Simulation summary

Task: estimate the PBEsol result for InGaAl2N4 in Pm ((010) plane strained biaxially by +0.75%).
Answer: hole mass (harmonic mean over directions) 0.517 m_e, energy relative to the unstrained cell 1.427 meV/atom and mean in-plane stress, positive in tension 2.685 GPa

Task: estimate the CHGNet 0.3.0 (machine-learned potential) result for iron oxide (Fe$_{2}$O$_{3}$) in #167 (-1% [11$\bar{2}$0] uniaxial strain).
Answer: volume 11 Å³ per atom
In experiments on unstrained Fe2O3 (R-3c), the volume is 10.06 Å³/atom (diffraction).

Q: What does PBE give for strontium hafnium tin oxide (Sr$_{2}$HfSnO$_{6}$) in #127 (remark: doubtful: it includes the strain energy of another functional's geometry)?
A: The energy relative to the I4/m order is 6.786 meV/atom.

Task: estimate the PBE+D3(BJ) result for AlBP$_{2}$ in #187 (at 3 GPa).
Answer: lattice constant a 3.251 Å, lattice constant c 24.52 Å, density 2.952 g/cm³, mean distance to the nearest neighbour 2.098 Å, shortest distance from P to its first shell of neighbours 1.877 Å and longest distance from P to its first shell of neighbours 2.408 Å

Task: estimate the PBE result for Ba$_{2}$OS in #156 (remark: doubtful).
Answer: hole mass (harmonic mean over directions) 2.901 m_e

Q: What does r2SCAN give for magnesium cadmium mercury selenide (MgCdHgSe$_{3}$) in #156 (+0.8% biaxial strain parallel to (11$\bar{2}$0))?
A: The mean electron mass is 0.08 electron masses.

Q: What does PBE give for sodium strontium tantalum oxide (NaSr$_{2}$Ta$_{3}$O$_{10}$) in #123?
A: The mean electron mass is 0.42 electron masses.

Q: What does PBEsol give for potassium zirconium oxide (K$_{2}$ZrO$_{3}$) in #62 ([001], [010] shear strain component = +2.25%)?
A: The hole mass (harmonic mean over directions) is 2.321 m_e, the energy relative to the unstrained cell is 0.540 meV/atom and the shear stress is 0.440 GPa.